Calculated properties

Pb4SSeTe2 (space group No. 47)
functional: LDA
computed band-gap energy: 0.00 eV

zinc-blende InP (space group F-43m), -2.25% uniaxial strain along [110], other dimensions held
functional: HSE06@PBE
computed band-gap energy: 1.36 eV
measured: unstrained InP (F-43m): band gap = 1.34 eV (298 K)

TiWCSi (space group No. 160)
functional: r2SCAN
computed band-gap energy: 0.00 eV

Al2O3 (space group No. 160), uniaxial [0001] strain of +2.4%, laterally clamped
functional: rSCAN
computed band-gap energy: 4.65 eV
measured: unstrained Al2O3 (R-3c): band gap = 8.8 eV

wurtzite MgO (space group No. 186), +3.6% [1-100]/[0001] shear strain
functional: LDA
computed band-gap energy: 3.28 eV
measured: unstrained MgO (Fm-3m): band gap = 7.7 eV (approximate)

BiCoS3 (space group P4mm), +2% uniaxial strain along [001]
functional: PBEsol
computed band-gap energy: 0.00 eV

BaCaHf2O6 (space group No. 123)
functional: HSE06@PBE
computed band-gap energy: 5.45 eV

NbPO5 (space group P4/nmm), +4.5% shear strain between [001] and [100]
functional: HSE06@PBE
computed band-gap energy: 5.32 eV